First-principles data

| Crystal | Space group | Case | Theory | Remark | Net moment [μB per atom] | observed |
|---|---|---|---|---|---|---|
| Fe2V | I4/mmm | - | revTPSS | doubtful | 1.09 | - |
| AlV2Zn5 | C222 | - | r2SCAN | - | 0.63 | - |
| Fe3Mo3Ge2 | R32 | - | r2SCAN | doubtful: two programs disagree under PBEsol | 0.88 | - |
| Ni10SnSi | C2/m | - | PBEsol | - | 0.12 | - |
| CmCo2 | Fd-3m | on the lattice of CmPt2 | PBEsol | - | 3.03 | - |
| CoIr5 | P4/mmm | - | LDA | - | 0.20 | - |
| Al2CoNi | P4/mmm | at the lattice parameters of CoNiZn2 | r2SCAN+SOC | - | 0.25 | - |
| VRuIrGa | F-43m | at 1.5 GPa | LDA | - | 0.20 | - |
| Ni3Ag | Pm-3m | - | TPSS | - | 0.38 | - |
| NiPt | R-3m | -0.5% isotropic strain within the (11-20) plane | LDA | - | 0.45 | unstrained Ni0.5Pt0.5 (alloy, Fm-3m): saturation moment per atom = 0.22 μB (average moment per atom) |
| inverse Heusler Mn2RuSn | - | at the lattice parameters of Mn2FeSn | PBEsol | doubtful | 0.50 | - |
| fcc erbium dihydride | - | +1% isotropic strain within the (110) plane | PBEsol+SOC | - | 0.79 | - |
| F5Fr2Rh | P4/mmm | -3% isotropic strain within the (001) plane | HSE06 | - | 0.00 | - |
| As4Mn5Sb | Immm | - | HSE06 | - | 2.02 | - |
| FeBi2 | Pnnm | - | optB88-vdW | - | 0.59 | - |
| CoO2Se2Sr2Zn | P3m1 | -1.5% [11-20] uniaxial strain, lateral dimensions fixed | LC-ωPBE | not the ground state | 0.38 | - |